{"compound": "VSi2I6", "space_group": "C2/m", "method": "HSE06", "calculated E_gap [eV]": 2.13}
{"compound": "Zr-Au compound ZrAu", "space_group": "P4/mmm", "system": "on the lattice of TiAu", "method": "HSE06", "calculated E_gap [eV]": 0.00}
{"compound": "CdAg2GeTe2Se2", "space_group": "C2", "method": "HSE06", "calculated E_gap [eV]": 0.73}
{"compound": "K2PdCl3Br", "space_group": "Amm2", "method": "LC-ωPBE+SOC", "calculated E_gap [eV]": 8.27}
{"compound": "WTaSe2Te2", "space_group": "P3m1", "system": "-1% biaxial strain in the (0001) plane", "method": "rVV10", "calculated E_gap [eV]": 0.00}
{"compound": "Fe-Ru-Ir-Al compound Fe4RuIrAl6", "space_group": "I4/mmm", "method": "HSE06", "calculated E_gap [eV]": 0.00}
{"compound": "Mn4GaC", "space_group": "I422", "method": "HISS", "remark": "not the ground state; doubtful", "calculated E_gap [eV]": 0.00}
{"compound": "Mg2K2SbP", "space_group": "P2_1/m", "system": "2 + 2 superlattice", "method": "AM05", "calculated E_gap [eV]": 1.22}
{"compound": "Hf-Zr-Cu compound HfZr2Cu", "space_group": "P4/mmm", "system": "+1.6% biaxial strain in the (001) plane", "method": "HSE06", "calculated E_gap [eV]": 0.00}
{"compound": "hafnium zirconium titanium telluride HfZrTiTe6", "space_group": "P312", "method": "HSE06+D3(BJ)", "calculated E_gap [eV]": 0.00}
{"compound": "Ta-Fe-Co-Pb compound TaFeCoPb", "space_group": "F-43m", "method": "PBEsol+DMFT", "calculated E_gap [eV]": 0.00}
{"compound": "SnSi4Ge2C", "space_group": "Cm", "method": "mBJ", "calculated E_gap [eV]": 0.00}
{"compound": "15R-carborundum", "system": "+1.6% uniaxial strain along [11-20], other dimensions held", "method": "LDA", "calculated E_gap [eV]": 1.77, "expt.": "unstrained SiC (15R, R3m): band gap = 3.0 eV (indirect)"}
{"compound": "Ga3NPSb", "space_group": "P3m1", "system": "at 6 GPa", "method": "TPSS", "calculated E_gap [eV]": 0.00}
{"compound": "silver aluminium diselenide (AgAlSe2)", "space_group": "P-4m2", "method": "DSH", "calculated E_gap [eV]": 2.35, "expt.": "AgAlSe2 (I-42d): band gap = 2.7 eV (powder, diffuse reflectance)"}
{"compound": "strontium telluride SrTe2", "space_group": "I4/mcm", "method": "revTPSS", "calculated E_gap [eV]": 0.38}
{"compound": "BaS2", "space_group": "Immm", "system": "+3.6% biaxial strain in the (010) plane, other dimensions held", "method": "DD-PBE0", "calculated E_gap [eV]": 2.64, "expt.": "BaS2 (C2/c): band gap = 2.72 eV (nanostructure, diffuse reflectance)"}
{"compound": "ferroelectric lithium metaniobate", "space_group": "R3c", "system": "-2% biaxial strain in the (0001) plane", "method": "LC-ωPBE", "calculated E_gap [eV]": 10.51, "expt.": "unstrained LiNbO3 (R3c): optical gap = 3.7 eV (single crystal)"}
{"compound": "AlN", "space_group": "F-43m", "system": "-3% uniaxial strain along [110], other dimensions held", "method": "HSE06", "calculated E_gap [eV]": 4.41, "expt.": "unstrained AlN (zincblende, F-43m): band gap = 5.34 eV"}
{"compound": "GaAl2N3", "space_group": "P4/nmm", "system": "at 20 GPa", "method": "rVV10", "calculated E_gap [eV]": 2.82, "expt.": "GaAl2N3 (alloy, P63mc): band gap = 4.87 eV (film, optical transmittance and reflectance)"}
{"compound": "Ti-Pd-Cu-Ga compound TiPdCuGa", "space_group": "F-43m", "method": "HSE12s", "calculated E_gap [eV]": 0.00}
{"compound": "Pb5GeSe6", "space_group": "C2/m", "method": "SOGGA11-X", "calculated E_gap [eV]": 2.20}
{"compound": "strontium orthogermanate (Sr2GeO4)", "space_group": "I4/mmm", "system": "+1.5% biaxial strain in the (001) plane, other dimensions held", "method": "HSE06", "calculated E_gap [eV]": 4.28}
{"compound": "ordered Sn0.25Si0.75", "space_group": "P-4m2", "system": "at 0.5 GPa", "method": "PBEsol", "remark": "doubtful: the gap is so narrow that the bands may be crossed or inverted", "calculated E_gap [eV]": 0.08}